Simulation summary

DFT (r2SCAN) gives VCo2Ga in Fm-3m a cell volume per atom of 11.7 Å³/atom. When it is measured, the volume is 12.08 Å³/atom (diffraction).
r2SCAN+rVV10 predicts that monoclinic ZrTiTe4 in P2/m has a cell volume per atom of 29.0 Å³/atom.
MGGAC gives rhombohedral Ca2OS in R-3m a hole effective mass mh* harmonically averaged over directions of 0.678 m0.
r2SCAN+rVV10+SOC gives rhombohedral CaBi2S4 in R-3m a hole effective mass mh* harmonically averaged over directions of 0.587 m0.
DFT (PBEsol) predicts that orthorhombic SrCaZnAs2 in Cmc21 ((100) plane strained biaxially by +0.8%) has a lowest Γ-point phonon frequency excluding acoustic modes (imaginary reported as negative) of 77.34 cm-1.
r2SCAN+D3(BJ) gives BaPtAs in P-6m2 a cell volume per atom of 25.6 Å³/atom.
DFT (r2SCAN) predicts that A15 Nb3Au (+1% biaxial strain parallel to (110), zero out-of-plane strain) (remark: without LO-TO splitting) has a top zone-centre optical mode of 204 cm-1.
SevenNet-0 (machine-learned potential) gives cubic ZnNi2Sb in Fm-3m (with the lattice vectors of MgNi2Sb) a lowest Γ-point phonon frequency excluding acoustic modes (imaginary reported as negative) of 68.82 cm-1.
HISS gives hexagonal RbKNaP in P63mc a cell volume per atom of 32.1 Å³/atom.
vdW-DF-cx predicts that hcp Fe in P63/mmc has a cell volume per atom of 9.9 Å³/atom. In experiments on Fe (Im-3m), the volume is 11.78 Å³/atom (298 K, diffraction).
DFT (PBEsol) predicts that GaAl3N3P in Amm2 (-0.5% uniaxial strain along [010]) has an E(ε) − E(0) of 0.219 meV per atom and a uniaxial tensile stress (negative in compression) of -1.046 GPa.
rVV10 predicts that Al4Te2SeS in R3m has a lowest Γ-point phonon frequency excluding acoustic modes (imaginary reported as negative) of 21.91 cm-1.
vdW-DF2 gives In2PbBr6 in R3 a calculated smallest direct gap of 1.415 eV.
hybrid DFT (HSE06) predicts that monoclinic MgAgScTe3 in Cm has a ⟨d⟩ from the Sc site to its 4 NNs of 2.797 Å.
DFT (PBEsol) gives tetragonal Sb4GaNAs4 in I-4 a density of electronic states g(E) within roughly 0.2 eV on either side of the Fermi level of 0.223 states/eV per atom, a GH of 12.75 GPa, an aggregate Young's modulus Y (VRH) of 35.15 GPa, a C11 of 61.59 GPa, a C12 of 31.36 GPa and a C13 of 42.35 GPa.
DFT (r2SCAN) gives monoclinic RbIBr in C2/m an average bond length from Br to its 6 closest atoms of 3.415 Å.
DFT (LDA) gives MgCdTeS in Cm a mixing enthalpy with respect to Cm MgCdS2 and Cm MgCdTe2 of 9.183 meV per atom.
DFT (r2SCAN) gives tetragonal K2NaVO8 in I-42m a static εr of 16.5.
DFT (PBEsol) predicts that InGa3Al2N6 in Cm has a hole effective mass mh* harmonically averaged over directions of 0.472 m0, a GH of 94.99 GPa, an aggregate Young's modulus Y (VRH) of 242.5 GPa, a Poisson's ratio (Hill) of 0.277 and a calculated Vickers hardness (empirical relation) of 14.34 GPa.
hybrid DFT (HSE06) predicts that tetragonal InGa2Zn in P4/mmm (remark: doubtful: it relaxed to a cell whose proportions differ from the given one's by over 8%) has a C44 of 4.69 GPa.
HISS+SOC predicts that hexagonal RhCu3 in P-6m2 has a density of electronic states g(E) within roughly 0.2 eV on either side of the Fermi level of 0.331 states/eV per atom and an average electron speed at the Fermi level of 8.743 10⁵ m/s.
SevenNet-0 (machine-learned potential) predicts that monoclinic InGaAlVAs4 in Pm (uniaxial strain ε = +2.4% along [100]) has an E(ε) − E(0) of 2.474 meV per atom and a uniaxial tensile stress (negative in compression) of 1.307 GPa.
DFT (r2SCAN) predicts that Ti2Sn in I4/mmm has a (ρλ)_ab of 20.26 10⁻¹⁶ Ω m² and a ρλ product along [001] of 12.27 10⁻¹⁶ Ω m².
MACE-MPA-0 (machine-learned potential) predicts that tetragonal Pt2Cu2InSn in I4mm has a heat of formation of -0.33 eV atom⁻¹.
DFT (PBEsol) predicts that orthorhombic Cs2La2ZnCdS6 in Amm2 has a lowest Γ-point phonon frequency excluding acoustic modes (imaginary reported as negative) of 32.31 cm-1, an ε∞ (isotropic average) of 4.854 and a mean long-wavelength refractive index of 2.203.
DFT (PBEsol) gives monoclinic Y2Cu3Ga in Cm a bulk elastic modulus of 92 GPa.
DFT (r2SCAN) predicts that monoclinic In3GaP3As in Cm has a lattice parameter a of 13.69 Å, a b-axis lattice constant of 4.125 Å, a cell length c of 7.168 Å, a ρ_calc of 4.846 g/cm³, an average nearest-neighbor distance of 2.478 Å and a lattice angle β of the conventional cell of 99.87 degrees.
hybrid DFT (HSE06) predicts that cubic Ba2RuZnO6 in Fm-3m (remark: not the ground state) has a spin polarization around the Fermi energy of 100 %.
PET-OMat-S (machine-learned potential) gives orthorhombic LuCoC2 in Amm2 a cell volume per atom of 11.4 Å³/atom.
hybrid DFT (HSE06) predicts that thortveitite-type Co2As2O7 (remark: without LO-TO splitting) has a top zone-centre optical mode of 1022 cm-1.
mTASK predicts that cubic MgMoRuIr in F-43m has a density of electronic states g(E) within roughly 0.2 eV on either side of the Fermi level of 1.167 states/eV per atom and an average electron speed at the Fermi level of 2.251 10⁵ m/s.
DFT (PBEsol) predicts that Mg8Sn3Ge in Pm-3m has a heat of formation of -0.22 eV atom⁻¹.